[GW (G₀W₀@PBE)] rock salt RbBr, at 3 GPa: calculated minimum direct band gap = 7.020 eV; vs experiment: RbBr (Fm-3m) at ambient pressure: band gap 7.7 eV (single crystal)
[PBEsol0] InAlO3 (P6_3/mmc, hexagonal), uniaxially strained by -1% along [0001]: calculated minimum direct band gap = 5.008 eV
[HSE06@PBE] Ta3SbO10 (Pm, monoclinic), uniaxially strained by -0.8% along [100]: calculated minimum direct band gap = 3.908 eV
[DFT (PBE)] Pb7SeTe6 (C2/m, monoclinic), biaxially strained by +1.6% in the (001) plane: calculated minimum direct band gap = 0.519 eV
[HSE06@PBE] Ba2YTaO6 (P4/mmm, tetragonal), uniaxially strained by -2% along [110]: calculated minimum direct band gap = 4.293 eV; vs experiment: unstrained Ba2YTaO6 (Fm-3m): band gap 4.6 eV (powder, diffuse reflectance)
[GW (G₀W₀@PBEsol)] Li2O (Fm-3m, cubic), at 6 GPa: calculated minimum direct band gap = 8.449 eV
[HSE06@PBE] LiYNCl (R3m, rhombohedral): calculated minimum direct band gap = 4.777 eV
[hybrid DFT (HSE06)] ordered SnS1.75Se0.25 (R3m, rhombohedral), biaxially strained by +3.6% in the (0001) plane: calculated minimum direct band gap = 1.564 eV